| Crystal | Space group | Case | Theory | Volume [Å^3/atom] | lab value |
|---|---|---|---|---|---|
| BiOF | #166 | at 3 GPa | r2SCAN meta-GGA | 15.0 | BiOF (P4/nmm) at ambient pressure: volume 14.57 Å³/atom (diffraction) |